formula, symmetry, case, method, remark, top zone-centre optical mode [cm^-1], expt.
trigonal MgHgZnSe3, P3m1, "-3% (11-20) biaxial strain, out-of-plane dimension fixed", HSE06 hybrid DFT, without LO-TO splitting, 318, -
tetragonal MoRuAu, I4mm, -, GGA-PBEsol, without LO-TO splitting, 202, -
monoclinic Mg2BeS3, Cc, "+4.5% shear, axes [010] and [001]", r2SCAN meta-GGA, without LO-TO splitting, 518, -
tetragonal bismuth oxyselenide (Bi2O2Se), I4/mmm, -, r2SCAN meta-GGA, without LO-TO splitting, 433, -
Z-phase NbCrN, -, "+1.5% shear, axes [100] and [001]", r2SCAN meta-GGA, without LO-TO splitting, 574, -
orthorhombic scandium disilicide (ScSi2), Cmcm, same cell size and shape as ScGe2, PET-OMAD-S (machine-learned potential), without LO-TO splitting, 376, -
ZrNb3C3, R3m, -, r2SCAN meta-GGA, without LO-TO splitting, 650, -
hexagonal Ti2Se, P63/mmc, same cell size and shape as Ti2S, HISS, without LO-TO splitting, 410, -
cubic FeNi7, Fm-3m, -, r2SCAN meta-GGA, without LO-TO splitting, 308, -
Sr2HfO4, Pbam, "+3% biaxial strain in the (001) plane, other dimensions held", r2SCAN meta-GGA, without LO-TO splitting, 608, -
tetragonal cadmium diarsenide (CdAs2), I4122, "(110) biaxial strain, ε = -4.5%", DFT-LDA, without LO-TO splitting, 270, -
rhombohedral ScNbP2, R-3m, -, HSE06 hybrid DFT, without LO-TO splitting, 380, -
rhombohedral SiNH6F, R3m, -, r2SCAN+D3(BJ), without LO-TO splitting, 2941, -
trigonal RuIrNiAl3, P3m1, -, GGA-PBEsol, without LO-TO splitting, 352, -
monoclinic GaSb2BP4, Pm, -, GGA-PBEsol, without LO-TO splitting, 723, -
H4SnP2F2, C2/m, -1% biaxial strain in the (001) plane, HSE06+D3(BJ), without LO-TO splitting, 2522, -
tetragonal V4Al3, I4/mmm, -, GGA-PBEsol, without LO-TO splitting, 382, -
tetragonal LaIn2HgSi, I4mm, -, HSE06 hybrid DFT, without LO-TO splitting, 251, -
tetragonal RuNiZn2, P4/mmm, -, HSE06 hybrid DFT, without LO-TO splitting, 242, -
hexagonal yttrium sesquioxide, P-3m1, -, HSE06 hybrid DFT, without LO-TO splitting, 504, "Y2O3 (Ia-3): highest zone-centre phonon = 592 cm⁻¹ (powder, Raman)"
tetragonal SrPdRuGe2, I-4m2, -, GGA-PBEsol, without LO-TO splitting, 253, -
cubic W2ZnO4, Fd-3m, -, GGA-PBEsol, without LO-TO splitting, 754, -
Sc2HfZn6, P6/mmm, -, GGA-PBEsol, without LO-TO splitting, 235, -
rock-salt lead monosulfide, -, [110] axis strained uniaxially by +1%, GGA-PBEsol, without LO-TO splitting, 69, "unstrained PbS (Fm-3m): highest zone-centre phonon = 65.04 cm⁻¹ (300 K, zone-centre TO phonon)"